Task: estimate the r2SCAN0 result for La4FeSb2S10 (space group Pbcm).
Answer: theoretical minimum direct band gap 3.11 eV

Q: What does r2SCAN+D4 give for NiCeC2 (space group Amm2)?
A: The compression modulus is 143 GPa.

Task: estimate the revPBE+D3 result for rutile-type manganese difluoride (remark: D3 may have made this false; of the electrons alone, at long wavelengths).
Answer: index of refraction (n) 1.67 and birefringence 0.000204
In the lab, it shows a refractive index of 1.4 (single crystal, at 6000 nm) and a size of the birefringence of 0.029 (at 632 nm).

Q: What does r2SCANh give for Na2MnGe2Se6 (space group I4/mcm) (on the r2SCAN+rVV10 structure)?
A: The theoretical band gap E_g is 2.27 eV.
As measured, it has an optical gap of 1.93 eV (an indirect gap, at an unstated temperature, by UV-vis-NIR spectroscopy).

Task: estimate the vdW-DF3-opt2 result for o-terbium manganite.
Answer: formation enthalpy -2.88 eV atom⁻¹

Task: estimate the r2SCANh result for K2CuGa3Se6 (space group C2/c).
Answer: cell parameter a 11.037 Å, b 11.070 Å, cell parameter along the c axis 20.817 Å and crystallographic angle β 97.68 °

Q: What does DFT-HSE06 give for indium(III) phosphide?
A: The volume is 25.7 Å^3/atom.
In the lab, it shows a volume of 25.03 Å³/atom (diffraction).

Task: estimate the revPBE+D3 result for niobium pentafluoride (space group C2/m).
Answer: volume 15.9 Å^3/atom
Experimentally, it has a volume of 14.72 Å³/atom (diffraction).

Q: What does revPBE give for spinel silver(I) molybdate (remark: the highest of several)?
A: The Γ-point LO phonon wavenumber is 821 cm^-1.

Task: estimate the DFT-r2SCAN result for lithium calcium hexafluoroaluminate (space group P-31c).
Answer: cell parameter a 4.984 Å and cell parameter along the c axis 9.651 Å
In experiments on it, a = 5.008, c = 9.643 Å.

Q: What does PBE+D3 give for antifluorite magnesium plumbide?
A: The formation enthalpy is -0.04 eV atom⁻¹.
Measurements on it find a formation enthalpy of -52.72 kJ/mol.

Task: estimate the PBE+D3 result for In3Ce (space group Pm-3m).
Answer: cell parameter a 4.646 Å
When it is measured, a = 4.689 Å.